First-principles data

Within rev-vdW-DF2, hexagonal boron nitride (+2% biaxial strain in the (0001) plane) is found to have a lowest zone-center optical phonon frequency (negative if imaginary) of 41.15 cm⁻¹.

Within DFT (PBEsol), ZnCdMgSe<sub>3</sub> (space group P3m1) is found to have a formation energy from the elements of -0.79 eV per atom.

Within DFT (PBEsol), a nanosheet of ordered GaSe<sub>0.75</sub>S<sub>0.25</sub> is found to have an E<sub>vac</sub> − E<sub>VBM</sub> of 5.97 eV.

ordered In<sub>0.5</sub>Ga<sub>0.5</sub>N (space group P3m1) (+1.5% biaxial strain in the (0001) plane) was studied in DFT (LDA), where its lattice strain perpendicular to the (0001) planes equals -0.922 %.

Sn<sub>3</sub>HfO<sub>8</sub> (space group P-4m2) (on the lattice of HfZr3O8) was studied in DFT (r2SCAN), where its calculated lowest direct band-gap energy E<sub>dir</sub> equals 2.102 eV.

NbTaAgLiO<sub>6</sub> (space group R3) (+1% uniaxial strain along [1-100]) was studied in HSE06@PBE, where its calculated lowest direct band-gap energy E<sub>dir</sub> equals 4.065 eV.

Within HSE06@PBE, ilmenite zinc metastannate (+1.5% biaxial strain in the (0001) plane, other dimensions held) is found to have a calculated lowest direct band-gap energy E<sub>dir</sub> of 3.146 eV. Measurements on unstrained ZnSnO3 (R-3) find a band gap of 3.7 eV (powder, optical absorption).

Within DFT (LDA), Ti<sub>2</sub>BiLuO<sub>6</sub> (space group P4/mmm) (at 2 GPa) is found to have a N(E) within ~0.2 eV of E<sub>F</sub> of 0.584 states/eV per atom.

Hf<sub>4</sub>Co<sub>4</sub>Si<sub>7</sub> (space group I4/mmm) (-1% biaxial strain in the (001) plane) was studied in DFT (PBE), where its N(E) within ~0.4 eV of E<sub>F</sub> equals 0.466 states/eV per atom, its strain energy equals 4.007 meV atom⁻¹ and its mean in-plane stress σ<sub>∥</sub> (positive = tensile) equals -4.528 GPa.

Within LAK, Fe<sub>2</sub>TiO<sub>5</sub> (ferric titanate) (space group Cmc2<sub>1</sub>) (+3% uniaxial strain along [100]) is found to have a highest spin moment of any atom of 4.140 Bohr magnetons.

Within PET-MAD-S 1.6 (machine-learned potential), ordered Cd<sub>0.5</sub>Zn<sub>0.5</sub>S<sub>0.2</sub>Se<sub>0.8</sub> (space group Cm) (remark: without LO-TO splitting) is found to have a highest Γ-point phonon frequency of 305 cm⁻¹.

Zr<sub>2</sub>Eu<sub>2</sub>Si<sub>3</sub>Sb<sub>5</sub> (space group P-4m2) was studied in PBE+U, where its volume equals 24.6 A^3/atom.

Mo<sub>2</sub>NiCoO<sub>8</sub> (space group C2/m) was studied in PBE+U, where its magnetization M equals 0.42 μB/atom.

Within DFT (PBE), CePtSi2 (space group Cmcm) is found to have a volume of 19.0 A^3/atom. Measurements on it find a volume of 18.99 Å³/atom (diffraction).

nitratine (sodium nitrate) was studied in MACE-MPA-0 (machine-learned potential), where its second-order elastic constant C<sub>44</sub> equals 12.47 GPa. Measurements on NaNO3 (R-3c) find a C44 of 11.3 GPa (nitratine, single crystal, 298 K).

stishovite (silica) (space group P4<sub>2</sub>/mnm) was studied in rigid-ion Morse (force field), where its volume equals 8.4 A^3/atom. In experiments on it, the volume is 7.75 Å³/atom (diffraction).